With LDA, we obtain for Sr2CuSi (R3m) (remark: doubtful) a ⟨v_F⟩ of 2.643 10⁵ m/s.
Calculations on Hg2BrI (P42cm) with r2SCAN+D3(BJ) yield a lowest optical-branch frequency at the BZ center (negative for an imaginary mode) of -94.44 1/cm.
With HISS, we obtain for La4Se3S3 (Pmc21) a hole effective mass m_h* harmonically averaged over directions of 0.606 m0, a G_Hill of 31.70 GPa, an E_Hill of 82.13 GPa, a highest Γ-point phonon frequency of the simulation cell of 289.9 1/cm, a ν_H of 0.295 and a longitudinal wave speed c_L in a polycrystal of 4.441 km/s.
With vdW-DF3-opt2, we obtain for Ni2SnSb (P-6m2) (+1.2% biaxial strain in the (0001) plane) a density of states N(E) averaged over approximately E_F ± 0.2 eV of 0.508 states/eV per atom, a ⟨v_F⟩ of 6.443 10⁵ m/s, a strain energy of 2.502 meV per atom and a ⟨σ_∥⟩ (tension positive) of 2.222 GPa.
With SCAN+rVV10, we obtain for NaKAuAs (Ama2) an E_form of -0.59 eV per atom.
With optB88-vdW, we obtain for ZrWS3Se (P3m1) a volume of 21.2 Å³/atom.
With PBEsol+D3, we obtain for InGa4Al3N8 (R3m) a calculated lowest direct bandgap of 1.205 eV.
With GGA-PBEsol, we obtain for Bi2O2Se (bismuth oxyselenide) (I4/mmm) (remark: doubtful: two programs disagree under PBEsol) a mean phonon thermal conductivity κ_ph at a temperature of 300 K of 2.813 W/(m·K), a lattice thermal conductivity perpendicular to the c axis at 300 K of 3.421 W/(m·K), a c-axis component of the lattice thermal conductivity tensor at 300 K of 1.598 W/(m·K) and a directionally averaged lattice thermal conductivity at 300 K without isotope scattering of 2.833 W/(m·K). In experiments on it, the thermal conductivity is 1 W/(m K) (polycrystal, 295 K, measured total), the thermal conductivity is 1.74 W/(m K) (single crystal, in the basal plane, 300 K, frequency-domain thermoreflectance) and the thermal conductivity is 0.92 W/(m K) (single crystal, along c, 300 K, frequency-domain thermoreflectance).
With r²SCAN, we obtain for ZrSiSb2 (Amm2) a directionally averaged resistivity–mean free path product of 54.69 10⁻¹⁶ Ω m².
With HSE06, we obtain for Y4InAl (P-6m2) an E_form of -0.42 eV per atom.
Calculations on HfNbInC (P-3m1) with SevenNet-l3i5 (machine-learned potential) yield an E_form of -0.59 eV per atom.
With LDA, we obtain for Ga2TeS (P63mc) an E_form of -0.45 eV per atom.
With AK13, we obtain for MgZnHfO4 (Imma) an average electron effective mass of 0.54 m0.
Calculations on Mg2In2S3Te2 (P-3m1) with PBEsol+D3 yield a hole effective mass m_h* harmonically averaged over directions of 0.258 m0.
With MS2, we obtain for BaTeBr (Immm) a calculated band gap E_g of 0.71 eV.
With GGA-PBEsol, we obtain for Mg2Zn3S3Se2 (Cm) a calculated band gap E_g of 2.00 eV.
With AM05, we obtain for RuRhGaGe (F-43m) (remark: without LO-TO splitting) an ω_max(Γ) of 211 1/cm.
Calculations on Hf2ZnN (R-3m) (+1.2% biaxial strain in the (0001) plane) with HSE06 yield a calculated band gap E_g of 0.00 eV.
With SG4, we obtain for In6P3AsSb2 (P3m1) (-1% uniaxial strain along [1-100]) a lowest optical-branch frequency at the BZ center (negative for an imaginary mode) of 19.95 1/cm.
With WC, we obtain for Ca3MgAsSe2Cl (Immm) an average electron effective mass of 0.22 m0.
With PET-MAD-S 1.6 (machine-learned potential), we obtain for BaLaPd2 (P4/mmm) an E_form of -0.74 eV per atom.
With HSE12, we obtain for half-Heusler ScPdSb (F-43m) a calculated band gap E_g of 0.58 eV. When it is measured, the band gap is 0.23 eV.
Calculations on GeSi2C3 (Cm) (-1% biaxial strain in the (001) plane) with GFN1-xTB (tight binding) yield a strain energy of 2.849 meV per atom and a ⟨σ_∥⟩ (tension positive) of -3.844 GPa.
With HSE06, we obtain for MgY2Ag (P4/mmm) a volume of 25.8 Å³/atom.
With LDA, we obtain for ZnSnF6 (zinc hexafluorostannate) (Fm-3m) a lowest optical-branch frequency at the BZ center (negative for an imaginary mode) of -100.0 1/cm.
With SCAN, we obtain for PdLiIn2 (Fm-3m) a density of states N(E) averaged over approximately E_F ± 0.2 eV of 0.221 states/eV per atom and a ⟨v_F⟩ of 12.11 10⁵ m/s.
With PET-OMat-S (machine-learned potential), we obtain for Mg2STe (P3m1) (-3% uniaxial strain along [0001], other dimensions held) a strain energy of 5.437 meV per atom and a uniaxial normal stress (compression negative) of -2.046 GPa.
Calculations on Mg2MoWSe8 (C2) with SCAN+rVV10 yield an E_form of -0.50 eV per atom.
Calculations on RhCu2Ga (P4/mmm) (+2% uniaxial strain along [110]) with SevenNet-0 (machine-learned potential) yield a strain energy of 2.041 meV per atom and a uniaxial normal stress (compression negative) of 2.410 GPa.
With HSEsol, we obtain for L12 Fe3Pt (remark: without LO-TO splitting) an ω_max(Γ) of 263 1/cm.
Calculations on RhPt2Pd (P4/mmm) with PET-OMat-S (machine-learned potential) (remark: without LO-TO splitting) yield an ω_max(Γ) of 208 1/cm.
With HISS, we obtain for Ag2CuAsTe4 (I-4) (+2% biaxial strain in the (110) plane) (remark: doubtful) a calculated band gap E_g of 0.53 eV.